compound, space group, case, functional, remark, result, measured
NaAlSiS4, I-4, -, MS0, doubtful, hole effective mass (harmonic mean over directions) 1.967 mₑ, -
Nb2Se, P4/nmm, -2% biaxial strain in the (001) plane, r2SCAN+D3(BJ), -, lattice parameter along the a axis 3.314 angstrom; cell parameter along the c axis 10.01 angstrom; mass density 8.001 g cm⁻³; average distance from each atom to its closest neighbor 2.688 angstrom; shortest bond length from Nb to its first coordination sphere 2.632 angstrom; longest Nb–neighbour distance in the first coordination sphere 3.314 angstrom, -
Ru2CoNiAl4, P4mm, -, r²SCAN, -, elastic tensor component C33 351.0 GPa; elastic tensor component C44 129.5 GPa; Poisson's ratio (Voigt–Reuss–Hill average) 0.252; longitudinal sound velocity vl (polycrystalline) 7.096 km s⁻¹; polycrystalline shear wave velocity 4.086 km s⁻¹; Debye temperature (elastic) 582.8 K, -
AgCu3Al6, P3m1, -, GGA-PBEsol, -, volume 15.2 Å³ per atom, -
CsYMnCl6, P-31c, -, GGA-PBEsol, doubtful, hole effective mass (harmonic mean over directions) 4.428 mₑ, -
CdZn2HgS4, I-4, on the lattice of CdZn2HgSe4, sX-LDA, -, computed minimum direct energy gap 1.329 eV, -
TaIr2, Fd-3m, on the lattice of TaCo2, GGA-PBEsol, -, Poisson's ratio (Voigt–Reuss–Hill average) 0.333; longitudinal sound velocity vl (polycrystalline) 7.210 km s⁻¹; polycrystalline shear wave velocity 3.611 km s⁻¹; Debye temperature (elastic) 523.5 K, -
AgIn2F7, R-3m, -, Hartree-Fock, -, computed minimum direct energy gap 12.33 eV, -
RbLiWO4, P63, on the lattice of RbLiCrO4, r²SCAN, -, Hill-averaged shear modulus GH 10.38 GPa; Young's modulus E in the Hill approximation 29.08 GPa; elastic tensor component C11 52.69 GPa; elastic tensor component C12 47.37 GPa; elastic tensor component C13 39.09 GPa, -
hexaiodobenzene (C6I6), -, -0.75% biaxial strain in the (001) plane, HSE06+D3, -, computed minimum direct energy gap 2.161 eV, -
BaCaBiBr, R-3m, -, GGA-PBEsol, -, electron band mass 0.64 mₑ, -
SrMg2Nb2O8, R3m, -, GGA-PBEsol, -, electron band mass 0.53 mₑ, -
C5FeO5, C2/c, -1.2% biaxial strain in the (100) plane, r2SCAN+rVV10, doubtful, hole effective mass (harmonic mean over directions) 5.883 mₑ, -
MoNi7, Fm-3m, -4.5% biaxial strain in the (001) plane, r2SCAN-L, -, net magnetic moment μ 0.21 μ_B/atom, -
CaPbTl2Se2Br2, R3m, -, HSE, -, computed minimum direct energy gap 1.917 eV, -
Ag2PdO2, Immm, +2% biaxial strain in the (010) plane, GGA-PBEsol, -, volume 13.6 Å³ per atom, unstrained Ag2PdO2 (Immm): volume 13.56 Å³/atom (diffraction)